{"compound": "alpha-MoO3", "space_group": "Pnma", "measured": "volume = 12.69 Å³/atom (diffraction)", "method": "r2SCAN+D4", "atomic volume [Å³/atom]": 12.6}
{"compound": "LiSn4Se8", "space_group": "F-43m", "system": "(111) surface", "method": "DFT (r2SCAN)", "E_surf [J/m^2]": 0.19}
{"compound": "L12 Al3Nb", "method": "DFT (r2SCAN)", "net spin moment [μB/atom]": 0.00}
{"compound": "KCuS", "space_group": "Pnma", "method": "AMSET without the carriers' screening of phonons (r2SCAN's bands fitted to HSE06's, with spin-orbit coupling)", "AMSET-calculated electron mobility μe at 600 K [cm² V⁻¹ s⁻¹]": 6, "AMSET power factor at 600 K and optimal electron doping [μW/(cm K²)]": 3.8, "S (AMSET, ne = 10¹⁹ cm⁻³, T = 600 K) [uV/K]": -396, "maximum n-type thermoelectric figure of merit at 600 K for an assumed κL": 0.20, "AMSET electron mobility along the second-best axis at 600 K [cm² V⁻¹ s⁻¹]": 3, "electron POP scattering rate at 600 K (undoped crystal) [per ps]": 465.1}